Computed values

With r2SCAN+U, we obtain for CrCuAgF<sub>6</sub> (No. 15) an atomic volume of 14 A^3/atom.
Calculations on FeMn<sub>2</sub>Ti (No. 216) with r²SCAN yield an atomic volume of 13 A^3/atom.
With r²SCAN, we obtain for Sn<sub>3</sub>Y<sub>7</sub>C<sub>2</sub> (No. 139) an atomic volume of 25 A^3/atom.
Calculations on Pd<sub>2</sub>CaGe<sub>2</sub> (No. 129) with r²SCAN yield an atomic volume of 19 A^3/atom.
Calculations on PuRb<sub>2</sub>As<sub>2</sub>O<sub>6</sub> (No. 164) with r2SCAN+U yield an atomic volume of 21 A^3/atom.
Calculations on Sc<sub>2</sub>Se<sub>3</sub> (No. 163) with r²SCAN yield an atomic volume of 25 A^3/atom.
Calculations on Y2Pt3AgAl4 (P-4m2) with r²SCAN yield an atomic volume of 19 A^3/atom.
Calculations on Ti3Nb3Al2 (Pmmm) with r²SCAN yield an atomic volume of 17 A^3/atom.
Calculations on ZnMgSi<sub>2</sub>P<sub>4</sub> (No. 82) with r²SCAN yield an atomic volume of 20 A^3/atom.
Calculations on ZrFeAl (Amm2) with r²SCAN yield an atomic volume of 16 A^3/atom.
Calculations on Ti2Ni3Al (P4/mmm) with r²SCAN yield an atomic volume of 13 A^3/atom.
Calculations on IrPt2Zn8 (Immm) with r²SCAN yield an atomic volume of 14 A^3/atom.
Calculations on Au<sub>3</sub>Ni<sub>2</sub>Hf<sub>3</sub> (No. 189) with r²SCAN yield an atomic volume of 17 A^3/atom.
Experimentally, TlNd2 (P63/mmc) has a volume of 29.84 Å³/atom (diffraction). With r²SCAN, we obtain for TlNd<sub>2</sub> (No. 194) an atomic volume of 31 A^3/atom.
With r²SCAN, we obtain for HfRb<sub>3</sub>F<sub>7</sub> (No. 8) an atomic volume of 20 A^3/atom.
Calculations on Pd6AlBi (P4/mmm) with r²SCAN yield an atomic volume of 16 A^3/atom.